Calculated properties

Q: What does r2SCAN give for La$_2$YAlO$_6$ in P4/mmm?
A: The density is 6.069 g/cm³, the mean distance to the nearest neighbour is 2.112 Å, the lattice constant a is 4.116 Å, the lattice constant c is 7.910 Å and the mean distance from the Y site to its 6 nearest neighbours is 2.101 Å.

Q: What does PET-OMat-S (machine-learned potential) give for LiBiCl$_6$ in R$\bar{3}$ (-1% uniaxial strain along [0001]) (remark: without LO-TO splitting)?
A: The highest zone-center phonon frequency is 257 cm⁻¹.

Task: estimate the LDA result for an ultrathin sheet of ZrPI (remark: doubtful).
Answer: electron affinity 4.95 eV

Task: estimate the PBE result for Fe in I4/mmm.
Answer: volume 10.8 Å³ per atom
In experiments on Fe (Im-3m), the volume is 11.64 Å³/atom (10 K, diffraction).